Computed values

With PBE+D3(BJ), we obtain for a Cl-for-Se substitution in Sn<sub>2</sub>S<sub>3</sub>Se (No. 156) (1 in 4) a cell parameter a of 3.712 Å, a lattice constant c of 11.70 Å, an avg. dopant–NN distance (3 neighbors) of 2.759 Å and a volumetric strain based on volume per atom of -0.083 %. With DFT (PBEsol), we obtain for a Mg-for-Sb substitution in Cu<sub>2</sub>BiSbS<sub>4</sub> (No. 31) (1 in 4) a cell parameter a of 3.829 Å, a b of 6.141 Å, a lattice constant c of 13.91 Å, an avg. dopant–NN distance (3 neighbors) of 2.495 Å and a volumetric strain based on volume per atom of -0.645 %. Calculations on a (11-20) surface slab of Ga<sub>3</sub>Al<sub>2</sub>Sb<sub>5</sub> (about 9 Å thick ({110} on the underlying cubic axes)) with DFT (PBE) yield a cell parameter a of 7.619 Å, a b of 18.11 Å, an average nearest-neighbour interatomic distance of 2.679 Å and a height difference Δz between the highest and lowest atoms of 7.207 Å. With r²SCAN+D3(BJ), we obtain for an As-for-S substitution (site 5 of 6) in WTiMoS<sub>6</sub> (No. 156) (4.17% As) a cell parameter a of 3.231 Å, a lattice constant c of 18.00 Å, an avg. dopant–NN distance (3 neighbors) of 2.531 Å and a volumetric strain based on volume per atom of -0.352 %. With DFT (PBEsol), we obtain for Si substituting for Ga (site 3 of 3) in In2Ga3AlAs6 (P3m1) (16.7% Si) a cell parameter a of 4.127 Å, a lattice constant c of 19.93 Å, an avg. dopant–NN distance (4 neighbors) of 2.429 Å and a volumetric strain based on volume per atom of -0.249 %. With DFT (PBEsol), we obtain for a Tl-for-Pb substitution in Pb<sub>2</sub>SeTe (No. 166) (1 in 14) a cell parameter a of 4.437 Å, a lattice constant c of 21.62 Å, an avg. dopant–NN distance (6 neighbors) of 3.165 Å and a volumetric strain based on volume per atom of -0.347 %. Calculations on a Ge-for-Sb substitution (site 1 of 2) in In<sub>3</sub>As<sub>2</sub>Sb (No. 6) (1 in 4) with DFT (PBE) yield a cell parameter a of 7.755 Å, a b of 4.410 Å, a lattice constant c of 10.97 Å, an avg. dopant–NN distance (4 neighbors) of 2.667 Å and a volumetric strain based on volume per atom of -1.748 %. With r2SCAN meta-GGA, we obtain for Nb<sub>2</sub>TaCN<sub>2</sub> (No. 38) a cell parameter a of 2.867 Å, a b of 2.987 Å, a lattice constant c of 15.48 Å, a mass per unit volume of 10.19 g/cc, an average nearest-neighbour interatomic distance of 2.233 Å and a mean interatomic distance between tantalum and its 6 nearest neighbouring atoms of 2.244 Å. Experiment gives GeSe2 (I-42d) a = 5.731, c = 9.691 Å (powder X-ray diffraction). Experiment gives GeSe2 (amorphous) a density of 4.22 g/cm³. With DFT (PBEsol), we obtain for cristobalite-like GeSe2 (I-42d) a cell parameter a of 5.761 Å, a lattice constant c of 9.642 Å, a mass per unit volume of 4.786 g/cc, an average nearest-neighbour interatomic distance of 2.378 Å and a shortest interatomic distance d<sub>min</sub> of 2.378 Å. Calculations on a Cl-for-O substitution in scheelite-type lead tungstate (1 in 16) with DFT (PBEsol) yield a cell parameter a of 5.536 Å, a lattice constant c of 12.15 Å, an avg. dopant–NN distance of 2.367 Å and a volumetric strain based on volume per atom of 4.731 %. Calculations on RhCuAl<sub>2</sub> (No. 123) with DFT (PBE) yield a cell parameter a of 3.001 Å and a lattice constant c of 6.025 Å. In experiments on AlP (F-43m), a = 5.451 Å (cubic). With DFT-LDA, we obtain for zinc-blende aluminum phosphide (No. 216) a cell parameter a of 5.437 Å.